Q: What does HSE06 give for tetragonal Bi2OS2 (#129)?
A: The calculated energy gap is 1.30 eV.
Experiment gives it an optical gap of 0.99 eV (from a Tauc plot that assumes a direct transition, at an unstated temperature, by diffuse reflectance, on a powder).

Task: estimate the r2SCAN+rVV10 result for monoclinic SmHfF7 (#4).
Answer: density ρ 5.45 g/cc and energy relative to competing phases 52 meV atom⁻¹

Q: What does r²SCAN give for Hf3ZrO (R3)?
A: The B_0 is 142 GPa.

Task: estimate the r²SCAN result for the V_S^× defect in monoclinic Ag4HgGe2S7 (#9).
Answer: ΔM_tot per vacancy 0.00 μB

Task: estimate the LDA result for a (100) slab of rocksalt titanium nitride.
Answer: workfunction 3.19 eV
Experiment gives TiN (Fm-3m) a work function of 4.7 eV.

Q: What does r2SCAN+rVV10 give for Sr2Pd3Sb3 (Immm)?
A: The average volume per atom is 24.6 Å³/atom.

Q: What does r2SCAN+D4 give for tetragonal NdBiO2Br2 (#99)?
A: The formation energy is -2.24 eV/atom.

Task: estimate the r²SCAN result for α-ThC2 (C2/c).
Answer: Wulff shape elongation 1.01, degree of flatness of the equilibrium particle shape 1.08, fraction of the Wulff shape covered by the predominant {hkl} family 64 %, mean specific surface energy of the Wulff polyhedron 1.097 J/m^2, 5 nm particle formation energy -0.234 eV/atom and equilibrium crystal shape (ECS) sphericity Ψ 0.81